DFT results

1. PbCdTe2, neutral Te-on-Cd antisite in a sheet, 36-atom cell, from the pure elements: DFT-r2SCAN (remark: doubtful: it includes the strain energy of another functional's geometry) energy of formation 1.60 eV
2. (001) bcc Hg surface, t_film = 9.4 Å: DFT-PBE E_vac − E_CBM 4.20 eV
3. LaPt5 (P6/mmm), Ba_La defect, 1/6 substitution: DFT-r2SCAN (remark: doubtful: it includes the strain energy of another functional's geometry) substitution energy 1.67 eV
4. BAs (P63/mmc), sheet, 2 layers: HSEsol valence band maximum below the vacuum level 5.31 eV
5. (100) OSTh surface (P4/nmm), t_film = 5.9 Å: DFT-HSE06 calculated E_g (direct) 3.506 eV; vs experiment: OSTh (P4/nmm): optical gap 2.22 eV (at an unstated temperature, by optical absorption, on a single crystal)
6. BBrN2Sr2 (R-3m): DFT-PBEsol cell length a 4.085 Å, lattice constant c 26.44 Å; vs experiment: a = 4.117 Å (powder X-ray diffraction)
7. (11-20) CdHgTe2 surface (P3m1), t_film = 9.2 Å: DFT-PBEsol mean nearest-neighbour distance 2.761 Å, distance between the top and bottom atomic planes of the slab 7.301 Å, minimum interatomic distance 2.741 Å
8. Al4Ni3 (C2/m): MEAM (force field) (remark: doubtful: it relaxed to a cell whose proportions differ from the given one's by over 8%) bulk modulus B 114 GPa
9. (11-20) CdN2Si surface (R3m), t_film = 9.5 Å: SCAN valence band maximum below the vacuum level 5.15 eV
10. AgLi, film, in (110) orientation,, ca. 11 Å thick, outermost lithium exchanged for zinc: DFT-PBEsol D(E) averaged from about 0.2 eV below to about 0.2 eV above E_F 0.354 states/eV per atom
11. (11-20) LaMg2O6Ta surface (R-3), t_film = 5.6 Å: RPBE valence band maximum below the vacuum level 5.65 eV
12. GeHgSb2 (R3m), Sn_Sb defect (next to 3 Ge and 1 Hg), 1/14 substitution: DFT-PBEsol cell length a 4.471 Å, lattice constant c 21.81 Å, average of the 4 shortest interatomic distances from the doping site 2.759 Å, relative variation of the volume per atom -0.419 %